When S at the P position (next to 6 Nb) in AsNb3P3Ta (No. 25) (16.7% S) is calculated with r2SCAN (remark: doubtful: the average over energy may be far from the value at the Fermi level itself, and can even change the other way), the density of states within about 0.4 eV of the Fermi level is 0.270 states/eV per atom.
When a (100) slab of ordered Sc0.6Al0.4N (No. 12) (17.6 Å film) is calculated with r2SCAN, the electron affinity is 2.9 eV.
When ordered Sn0.25Si0.75 (No. 156) is calculated with PBE, the volume is 24 Å³ per atom.
When O2Si (amorphous) is measured, the electron affinity is 0.9 eV (298 K). We ran PBE on a (110) slab of orthorhombic tridymite (O2Si) (No. 20) (13.1 Å film) and found that its electron affinity is 4.9 eV.
We ran rev-vdW-DF2 on a 2D sheet of CrSiTe3 (No. 148) (2 layers) and found that its ionization potential is 5.2 eV.
We ran r2SCAN on the (110) surface of YHg (Pm-3m) (10.4 Å film) and found that its surface energy is 1.0 J/m².
When a (11-20) slab of Fe3Ge2 (No. 187) (3.9 Å film) is calculated with PET-OMat-S (machine-learned potential), the surface energy is 1.3 J/m².
Experimentally, CuO (C2/c) has a work function of 5.34 eV (photoemission). When a (101) slab of CuO (No. 131) (10.1 Å film) is calculated with r2SCAN, the work function is 5.5 eV.
Experiment gives bulk Hf3S5Se (alloy, P-3m1) a band gap of 1.73 eV (300 K, optical absorption edge). When a 2D sheet of Hf3S5Se (No. 8) (1 layer) is calculated with HSE06@PBE, the calculated band gap is 1.8 eV.
We ran PBEsol on AlCInTe (No. 160) and found that its lattice constant a is 3.580 Å, its lattice constant c is 21.80 Å, its density is 5.795 g/cm³, its mean distance to the nearest neighbour is 2.296 Å and its shortest distance between two atoms is 2.079 Å.
When N at the O position (site 1 of 4) in ordered Mg0.25Zn0.75O (No. 8) (under -2.4% of biaxial strain in the (11-20) plane, 1 in 16) is calculated with r2SCAN+D3(BJ)-ATM, the net spin moment of the cell is 1 μB and the largest spin moment on one atom is 0.540 μB.
When the (110) surface of MnPd2Li (Fm-3m) (8.5 Å film) is calculated with r2SCAN, the work function is 4.0 eV.
We ran PBEsol on a (111) slab of fcc Pd (4.5 Å film) and found that its mean distance to the nearest neighbour is 2.741 Å, its distance between the film's outermost nuclei is 2.252 Å and its shortest distance between two atoms is 2.741 Å.
We ran PBE on the neutral Cd vacancy in CdO3Zn2 (No. 156) (24-atom cell) and found that its mean outward shift of the defect site's first shell of neighbours is 0.081 Å and its largest shift of a host atom is 0.176 Å.
When Nb substituting for Mo (site 2 of 4) in Mo4S3Se5 (P3m1) (1 in 12) is calculated with r2SCAN+D3(BJ), the substitution energy is -0.7 eV.
We ran PBEsol on BiPb (No. 11) and found that its lattice constant a is 3.390 Å, its lattice constant b is 4.525 Å, its lattice constant c is 8.256 Å, its density is 11.07 g/cm³, its mean distance to the nearest neighbour is 3.289 Å and its β of the conventional cell is 99.81 °.
We ran PET-OMat-S+D3(BJ) (machine-learned potential) on In6SSe5 (No. 8) and found that its volume is 29 Å³ per atom.
Measurements on N4Si3 (phase not stated) find a mean surface energy of 1.8 J/m² (clean powder surface). When a (0001) slab of β-N4Si3 (7.3 Å film) is calculated with LDA (remark: doubtful: it includes the strain energy of another functional's geometry), the surface energy is 3.2 J/m².
We ran r2SCAN on VMoN2 (P-3m1) and found that its energy of formation is -0.9 eV per atom.
When a neutral Ir-on-Zn antisite in CaHfIrZn (No. 216) (32-atom cell) is calculated with PBE, the density of states within about 0.4 eV of the Fermi level is 0.536 states/eV per atom.
We ran GLLB-SC on SrMgSeTe (R3m) and found that its calculated smallest direct gap is 3.626 eV.
We ran r2SCAN on the (110) surface of fcc Ca (Fm-3m) (17.4 Å film) (remark: doubtful: it includes the strain energy of another functional's geometry) and found that its surface energy is 0.6 J/m².
When the neutral Al vacancy in AgAl (No. 59) (under -1.2% of biaxial strain in the (010) plane, 32-atom cell) is calculated with r2SCAN, the density of states within about 0.4 eV of the Fermi level is 0.252 states/eV per atom.
When the (10-10) surface of HfN (P63/mmc) (10.8 Å film) is calculated with WC (remark: doubtful: it includes the strain energy of another functional's geometry), the surface energy is 2.4 J/m².
We ran PBE+D3(BJ) on the neutral S vacancy (next to 3 Ta) in MoS4Ta (No. 187) (24-atom cell) and found that its mean outward shift of the defect site's first shell of neighbours is 0.141 Å and its largest shift of a host atom is 0.301 Å.
We ran PBE on a (010) slab of S2Zr (No. 14) (6.3 Å film) (remark: doubtful: it includes the strain energy of another functional's geometry) and found that its surface energy is 0.9 J/m².
When a (110) slab of SiTe2 (No. 122) (11.1 Å film) is calculated with PBE0@PBE, the ionization potential is 6.3 eV.
We ran rSCAN on the neutral Si vacancy in chalcopyrite MgN2Si (No. 122) (32-atom cell, from the pure elements) (remark: doubtful: it includes the strain energy of another functional's geometry) and found that its defect formation energy is 11.3 eV.
When N at the C position (next to 1 Si and 3 Ti) in C2SiTi (No. 186) (1 in 16) is calculated with MACE-MPA-0 (machine-learned potential), the substitution energy is -3.1 eV.
When Ag at the Pd position in Al3Hf2Pd (No. 166) (1 in 4) is calculated with WC, the density of states within about 0.4 eV of the Fermi level is 0.783 states/eV per atom.
We ran PBE on Al4O8Si (No. 12) and found that its shortest distance between two atoms is 1.745 Å.
When ordered Hf0.6Zr0.4 (No. 12) is calculated with PBE, the energy of formation is 0.0 eV per atom.